With DFT (r2SCAN), we obtain for hexagonal Co7Ni (space group P63/mmc) a largest atom-resolved magnetic moment of 1.96 μ_B, a μ_0M_s of 1.83 T, a magnitude of the spin polarization at the Fermi level of 68 % and an energy of the lowest non-ferromagnetic order relative to the ferromagnetic state of 109 meV per magnetic atom. With DFT (r2SCAN), we obtain for tetragonal Np2Pd2In (space group P4/mbm) a largest atom-resolved magnetic moment of 3.67 μ_B, a μ_0M_s of 0.00 T, a magnitude of the spin polarization at the Fermi level of 0.0 % and an energy of the lowest non-ferromagnetic order relative to the ferromagnetic state of -26 meV per magnetic atom. With DFT (r2SCAN), we obtain for tetragonal Sr2Fe2O5 (space group I4/mmm) a largest atom-resolved magnetic moment of 3.43 μ_B, a μ_0M_s of 0.00 T and an energy of the lowest non-ferromagnetic order relative to the ferromagnetic state of -302 meV per magnetic atom. Experimentally, Sr2Fe2O5 (Pnma) has an ordered moment of 4.5 μB (for Fe, 77 K). Calculations on orthorhombic RbCoNiH6 (space group Imma) with DFT (r2SCAN) yield a largest atom-resolved magnetic moment of 0.74 μ_B, a μ_0M_s of 0.00 T, a magnitude of the spin polarization at the Fermi level of 0.0 % and an energy of the lowest non-ferromagnetic order relative to the ferromagnetic state of -41 meV per magnetic atom. With r²SCAN+U, we obtain for tetragonal RbFe2OF5 (space group I41md) a largest atom-resolved magnetic moment of 3.84 μ_B, a μ_0M_s of 0.00 T and an energy of the lowest non-ferromagnetic order relative to the ferromagnetic state of -171.2 meV per magnetic atom. With DFT (r2SCAN), we obtain for tetragonal Be2CoMnO4 (space group I-4) a largest atom-resolved magnetic moment of 3.82 μ_B, a μ_0M_s of 0.32 T and an energy of the lowest non-ferromagnetic order relative to the ferromagnetic state of -222.4 meV per magnetic atom. With r²SCAN+U+rVV10, we obtain for hexagonal LiMnBr3 (space group P6322) a largest atom-resolved magnetic moment of 4.56 μ_B, a μ_0M_s of 0.00 T and an energy of the lowest non-ferromagnetic order relative to the ferromagnetic state of -22 meV per magnetic atom. Calculations on rhombohedral Pb2FeTaO6 (lead iron tantalate) (space group R3) with DFT (r2SCAN) yield a largest atom-resolved magnetic moment of 3.87 μ_B, a μ_0M_s of 0.00 T and an energy of the lowest non-ferromagnetic order relative to the ferromagnetic state of -27 meV per magnetic atom. As measured, Pb2FeTaO6 (alloy, R3m) has an ordered moment of 3.08 μB (for Fe, 10 K, neutron powder diffraction). With r²SCAN+U+rVV10, we obtain for FeOsCl8 (space group C2/c) a largest atom-resolved magnetic moment of 4.04 μ_B, a μ_0M_s of 0.00 T and an energy of the lowest non-ferromagnetic order relative to the ferromagnetic state of -25 meV per magnetic atom. Calculations on Tl4TbTe5 (space group P3m1) with r²SCAN+rVV10 (remark: 4f moments left out; the magnetic order is undecided) yield a largest atom-resolved magnetic moment of 0.11 μ_B, a μ_0M_s of 0.02 T, a magnitude of the spin polarization at the Fermi level of 21 % and an energy of the lowest non-ferromagnetic order relative to the ferromagnetic state of 3 meV per magnetic atom. With DFT (r2SCAN), we obtain for monoclinic NaCuFe2Te3S (space group Cm) a largest atom-resolved magnetic moment of 3.28 μ_B, a μ_0M_s of 0.00 T and an energy of the lowest non-ferromagnetic order relative to the ferromagnetic state of -339 meV per magnetic atom. Calculations on monoclinic LaCoIr3B4 (space group P2) with DFT (r2SCAN) yield a largest atom-resolved magnetic moment of 0.55 μ_B, a μ_0M_s of 0.00 T, a magnitude of the spin polarization at the Fermi level of 0.0 % and an energy of the lowest non-ferromagnetic order relative to the ferromagnetic state of -3 meV per magnetic atom. With r²SCAN+U, we obtain for triclinic V4Si2O11 (space group P1) a largest atom-resolved magnetic moment of 1.48 μ_B, a μ_0M_s of 0.27 T and an energy of the lowest non-ferromagnetic order relative to the ferromagnetic state of -1.4 meV per magnetic atom. Calculations on orthorhombic Mn6RhIrN (space group Pmmm) with DFT (r2SCAN) (remark: the magnetic order is undecided) yield a largest atom-resolved magnetic moment of 3.76 μ_B, a μ_0M_s of 0.00 T, a magnitude of the spin polarization at the Fermi level of 0.0 % and an energy of the lowest non-ferromagnetic order relative to the ferromagnetic state of -322.2 meV per magnetic atom. With r²SCAN+rVV10, we obtain for Li3CrTcO5 (space group P1) a largest atom-resolved magnetic moment of 2.31 μ_B, a μ_0M_s of 0.00 T and an energy of the lowest non-ferromagnetic order relative to the ferromagnetic state of -155 meV per magnetic atom. With DFT (r2SCAN), we obtain for tetragonal CuFeO2 (cuprous ferrite) (space group I-42d) a largest atom-resolved magnetic moment of 3.48 μ_B, a μ_0M_s of 0.00 T and an energy of the lowest non-ferromagnetic order relative to the ferromagnetic state of -258 meV per magnetic atom. In experiments on CuFeO2 (delafosite, R-3m), the ordered moment is 4.4 μB (for Fe). In experiments on CuFeO2 (delafossite, rhombohedral, R-3m), the saturation moment per atom is 1.25 μB (powder, in a saturating field, 8 K, pulsed-field magnetization).